DFT results

Calculations on Co2PdCu2 in C2/m with optPBE-vdW yield a magnetic moment per atom of 0.7 Bohr magnetons per atom.

With MGGAC, we obtain for Ba2CePuO6 in Fm-3m a magnetic moment per atom of 0.4 Bohr magnetons per atom.

Calculations on cubic Laves phase HoAl2 with WC (remark: not the ground state) yield a magnetic moment per atom of 1.2 Bohr magnetons per atom. In experiments on it, the saturation moment per atom is 3.1 μB (bulk magnetization).

With DFT-PBEsol, we obtain for Hf2Ti2Mn3Ir in Pmmm (+0.8% biaxial strain in the (100) plane) a magnetic moment per atom of 0.1 Bohr magnetons per atom.

Calculations on Pt5Mn in P4/mmm with DFT-r2SCAN (remark: not the ground state) yield a magnetic moment per atom of 0.6 Bohr magnetons per atom.

With PBEsol+SOC, we obtain for full-Heusler ZrCo2Ga (+1% biaxial strain in the (001) plane) a magnetic moment per atom of 0.2 Bohr magnetons per atom.

Calculations on CuAu-I-type PtMn (+2.25% uniaxial strain along [100], other dimensions held) with DFT-r2SCAN yield a magnetic moment per atom of 0.0 Bohr magnetons per atom.

With rMS-RPBEl, we obtain for Ta3TiMn8Al4 in Pm-3m (remark: doubtful) a magnetic moment per atom of 0.6 Bohr magnetons per atom.

Calculations on RhCoRu2Ni2 in Cm with MS-PBEl yield a magnetic moment per atom of 0.5 Bohr magnetons per atom.

With DFT-PBEsol, we obtain for Hf2Mn3Ru in R-3m a magnetic moment per atom of 0.4 Bohr magnetons per atom.

With optB88-vdW+SOC, we obtain for MnPt3 in P4/mmm a magnetic moment per atom of 0.0 Bohr magnetons per atom. Measurements on MnPt3 (Cu3Au type, Pm-3m) find a saturation moment per atom of 1.01 μB (0 K, ordered state).

With rSCAN, we obtain for full-Heusler TiCo2Sn (+3% biaxial strain in the (110) plane) a magnetic moment per atom of 0.5 Bohr magnetons per atom. When unstrained TiCo2Sn (Fm-3m) is measured, the saturation moment per atom is 0.49 μB.